- MgS (space group P63mc): DFT-PBEsol V/N 22.5 Å3/atom; vs expt.: MgS (Fm-3m): volume = 17.61 Å³/atom (diffraction)
- tetragonal Ga2FeSe4 (space group I-4, tetragonal): vdW-DF2 V/N 27.0 Å3/atom
- Cr6AlGe (space group Pm-3), on the lattice of Mo6AlGe: DFT (LDA) electronic density of states near the Fermi level (within about 0.2 eV) 0.860 states/eV per atom
- rhombohedral ZrSc2CaO6 (space group R-3, rhombohedral): DFT-HSE06 c33 129.5 GPa, c44 35.29 GPa, Poisson's ratio (Hill) 0.256, longitudinal wave velocity of the polycrystalline aggregate 7.185 km s⁻¹, transverse elastic wave velocity in the polycrystal 4.115 km s⁻¹, θD from the mean sound velocity 563.7 K
- Al3PAsSb (space group P3m1): r²SCAN+SOC harmonic average of the effective mass of holes over crystal directions 0.250 mₑ
- rock salt BaSe (space group Fm-3m, cubic): DFT-r2SCAN V/N 36.7 Å3/atom; vs expt.: volume = 35.94 Å³/atom (diffraction)
- monoclinic PtPd2K2Te4 (space group C2/m, monoclinic): DFT-PBEsol theoretical band gap 0.24 eV
- tetragonal Sn4AuIr (space group P4/mmm, tetragonal): DFT-HSE06 theoretical band gap 0.00 eV
- half-Heusler TiRhSb (space group F-43m): MS2 V/N 18.8 Å3/atom
- tetragonal ZnCaSr2 (space group P4mm, tetragonal): DFT-PBEsol resistivity ρ at 300 K 26.6 μΩ cm
- tetragonal SnMnAg2Se4 (space group I-42m, tetragonal), at the lattice parameters of Ag2CdSnSe4: DFT-PBEsol electronic density of states near the Fermi level (within about 0.2 eV) 0.149 states/eV per atom, spin polarization near EF 31.47 %, largest local spin magnetic moment μ_spin 4.195 Bohr magnetons
- Bi3O4I (space group P4/mmm): DFT (LDA) V/N 18.2 Å3/atom
- orthorhombic TiSi3C4 (space group Amm2, orthorhombic), uniaxially strained by +1.5% along [010]: DFT-PBEsol V/N 11.0 Å3/atom
- cubic Ti2TaZr (space group Fm-3m, cubic): DFT-HSE06 theoretical band gap 0.00 eV
- tetragonal Mg2CaSr3 (space group P4/mmm, tetragonal), at the lattice parameters of Ba3CaMg2: AM05 electronic density of states near the Fermi level (within about 0.2 eV) 1.040 states/eV per atom
- trigonal BaSi2 (space group P-3m1, trigonal): DFT-PBEsol electronic density of states near the Fermi level (within about 0.2 eV) 0.366 states/eV per atom, average vF 5.919 10⁵ m/s, Drude plasma energy ħω_p averaged over directions 4.056 eV, ħω_p,ab 4.359 eV, c-axis Drude plasma frequency 3.370 eV, ρ × λ (directional average) 20.67 10⁻¹⁶ Ω m²
- Mg2SiO4 (space group Fd-3m): DFT-r2SCAN unit cell dimension a 8.052 Å, volumetric mass density 3.580 g/cm^3, ⟨dNN⟩ 1.778 Å, min. NN distance for Mg 2.059 Å; vs expt.: a = 8.071 Å (ringwoodite), density = 3.56 g/cm³ (ringwoodite, calculated (X-ray) density, Mg end-member)
- Al2Se2Te (space group I41md), at 2 GPa: DFT-r2SCAN V/N 27.0 Å3/atom
- cubic PtAl3 (space group Pm-3m, cubic): HSEsol theoretical band gap 0.00 eV
- tetragonal CuAuY (space group I4mm, tetragonal): DFT (LDA) electronic density of states near the Fermi level (within about 0.2 eV) 0.371 states/eV per atom, average vF 6.216 10⁵ m/s
- monoclinic Nb2CaO6 (space group C2/m, monoclinic): DFT-PBEsol V/N 13.6 Å3/atom; vs expt.: Nb2CaO6 (Pbcn): volume = 12.41 Å³/atom (diffraction)
- trigonal Ag2SrBaP2 (space group P-3m1, trigonal): DFT-PBEsol VRH shear modulus G 37.88 GPa, E_Hill 94.26 GPa, c11 135.2 GPa, c12 42.76 GPa, c13 35.15 GPa, c33 78.09 GPa
- tetragonal InCdIr4Sr4Si2 (space group I4mm, tetragonal): r²SCAN+SOC electronic density of states near the Fermi level (within about 0.4 eV) 0.385 states/eV per atom
- monoclinic Ga2TeSSe (space group Cc, monoclinic): vdW-DF3-opt2 (remark: doubtful: the cell and its end members may not have kept one structure) mixing enthalpy with respect to I41md Ga2S2Se and I41md Ga2Te2Se -11.11 meV/atom